DFT results

1. VWCN in R3m, no. 160: PBEsol density of states within about 0.2 eV of the Fermi level 0.441 states/eV per atom, mean Fermi velocity 4.608 10⁵ m/s, Drude plasma energy (mean over directions) 5.307 eV, Drude plasma energy (in the basal plane) 6.164 eV, Drude plasma energy (along c) 2.918 eV, resistivity times mean free path, ρλ (mean over directions) 8.905 10⁻¹⁶ Ω m²
2. TiVC₂ in R-3m, no. 166: PBEsol density of states within about 0.2 eV of the Fermi level 0.401 states/eV per atom, mean Fermi velocity 4.222 10⁵ m/s
3. BaSn₅ in P6/mmm, no. 191, on the lattice of BaAu5: PBEsol density of states within about 0.2 eV of the Fermi level 0.507 states/eV per atom, Drude plasma energy (mean over directions) 6.669 eV, Drude plasma energy (in the basal plane) 5.872 eV, Drude plasma energy (along c) 8.028 eV, resistivity times mean free path, ρλ (mean over directions) 11.44 10⁻¹⁶ Ω m², resistivity times mean free path, ρλ (in the basal plane) 12.80 10⁻¹⁶ Ω m²
4. Zr₂Ni in I4/mcm, no. 140: LDA density of states within about 0.2 eV of the Fermi level 0.997 states/eV per atom
5. NbZr₂CN₂ in P3m1, no. 156: PBEsol density of states within about 0.2 eV of the Fermi level 0.311 states/eV per atom, shear modulus (Hill average) 175.9 GPa, Young's modulus (Hill average) 435.7 GPa, elastic constant C11 500.7 GPa, elastic constant C12 143.4 GPa, elastic constant C13 186.8 GPa
6. ZrB₂ in P6/mmm, no. 191, on the lattice of TiB2: r²SCAN density of states within about 0.2 eV of the Fermi level 0.091 states/eV per atom, Drude plasma energy (mean over directions) 4.974 eV, Drude plasma energy (in the basal plane) 5.128 eV, resistivity times mean free path, ρλ (mean over directions) 20.76 10⁻¹⁶ Ω m², resistivity times mean free path, ρλ (in the basal plane) 19.22 10⁻¹⁶ Ω m², resistivity times mean free path, ρλ (along c) 24.72 10⁻¹⁶ Ω m²
7. PtCuAl₂ in P-6m2, no. 187: LDA density of states within about 0.2 eV of the Fermi level 0.328 states/eV per atom
8. Pd₂Ag₃ in P-3m1, no. 164: PBEsol (remark: doubtful) density of states within about 0.2 eV of the Fermi level 0.372 states/eV per atom
9. LaCo₂B₂ in I4/mmm, no. 139, +1% uniaxial strain along [001]: r²SCAN density of states within about 0.2 eV of the Fermi level 0.410 states/eV per atom, Drude plasma energy (mean over directions) 3.837 eV, Drude plasma energy (in the basal plane) 3.625 eV, Drude plasma energy (along c) 4.230 eV, resistivity times mean free path, ρλ (mean over directions) 14.50 10⁻¹⁶ Ω m², resistivity times mean free path, ρλ (in the basal plane) 16.00 10⁻¹⁶ Ω m²
10. Rb in Im-3m, no. 229, +1.6% biaxial strain in the (001) plane, other dimensions held: r²SCAN density of states within about 0.2 eV of the Fermi level 0.833 states/eV per atom, mean Fermi velocity 8.194 10⁵ m/s, Drude plasma energy (mean over directions) 3.770 eV, Drude plasma energy (in the basal plane) 3.774 eV, Drude plasma energy (along c) 3.763 eV, resistivity times mean free path, ρλ (mean over directions) 27.13 10⁻¹⁶ Ω m² [lab value: unstrained Rb (Im-3m): plasma energy 3.65 eV (from optical plasma edge, core polarisation neglected)]
11. CuAg₂Sn in Fm-3m, no. 225: LDA density of states within about 0.2 eV of the Fermi level 0.211 states/eV per atom, mean Fermi velocity 12.03 10⁵ m/s
12. cubic Laves phase SrRh₂: PBE density of states within about 0.2 eV of the Fermi level 1.188 states/eV per atom
13. TiTaSi₂ in P4/mmm, no. 123: RPBE density of states within about 0.2 eV of the Fermi level 0.577 states/eV per atom, mean Fermi velocity 4.212 10⁵ m/s
14. rock-salt ZrC in Fm-3m, no. 225, +2.25% shear strain between [110] and [001]: LDA density of states within about 0.2 eV of the Fermi level 0.150 states/eV per atom, energy relative to the unstrained cell 3.213 meV/atom, shear stress 3.709 GPa
15. Lu in P6₃/mmc, no. 194: WC+SOC density of states within about 0.2 eV of the Fermi level 1.654 states/eV per atom, mean Fermi velocity 2.938 10⁵ m/s
16. HfMoC in P3m1, no. 156: LDA density of states within about 0.2 eV of the Fermi level 0.689 states/eV per atom, mean Fermi velocity 2.245 10⁵ m/s
17. AgCu₂Sn in P-6m2, no. 187: r2SCAN+D3(BJ)-ATM density of states within about 0.2 eV of the Fermi level 0.395 states/eV per atom, mean Fermi velocity 9.878 10⁵ m/s
18. Heusler TiNi₂Ga: LDA density of states within about 0.2 eV of the Fermi level 0.813 states/eV per atom, mean Fermi velocity 2.885 10⁵ m/s
19. Ir, -1.5% biaxial strain in the (001) plane: PBEsol density of states within about 0.2 eV of the Fermi level 0.867 states/eV per atom, mean Fermi velocity 8.259 10⁵ m/s, Drude plasma energy (mean over directions) 10.97 eV, Drude plasma energy (in the basal plane) 10.89 eV, Drude plasma energy (along c) 11.14 eV, resistivity times mean free path, ρλ (mean over directions) 3.610 10⁻¹⁶ Ω m² [lab value: Ir (Fm-3m): product of resistivity and mean free path 3.8 10⁻¹⁶ Ω m² (film, 295 K, by Fuchs' model, Fuchs-Sondheimer fit of resistivity against thickness)]
20. NiAgRu₂ in P4/mmm, no. 123: PBE density of states within about 0.2 eV of the Fermi level 1.286 states/eV per atom, mean Fermi velocity 3.184 10⁵ m/s
21. OsO2 in P42/mnm: PBEsol density of states within about 0.2 eV of the Fermi level 0.463 states/eV per atom, Drude plasma energy (mean over directions) 3.433 eV, Drude plasma energy (in the basal plane) 3.472 eV, Drude plasma energy (along c) 3.354 eV, resistivity times mean free path, ρλ (mean over directions) 15.53 10⁻¹⁶ Ω m², resistivity times mean free path, ρλ (in the basal plane) 15.26 10⁻¹⁶ Ω m²
22. Pt₂Si in I4/mmm, no. 139: LDA density of states within about 0.2 eV of the Fermi level 0.240 states/eV per atom, mean Fermi velocity 10.97 10⁵ m/s, Drude plasma energy (mean over directions) 7.389 eV, Drude plasma energy (in the basal plane) 6.194 eV, Drude plasma energy (along c) 9.331 eV, resistivity times mean free path, ρλ (mean over directions) 10.70 10⁻¹⁶ Ω m²
23. PtRuAgAl in F-43m, no. 216: PBE density of states within about 0.2 eV of the Fermi level 0.949 states/eV per atom, mean Fermi velocity 3.310 10⁵ m/s
24. NbCu in P6₃/mmc, no. 194: r²SCAN (remark: doubtful) density of states within about 0.2 eV of the Fermi level 0.520 states/eV per atom, mean Fermi velocity 2.998 10⁵ m/s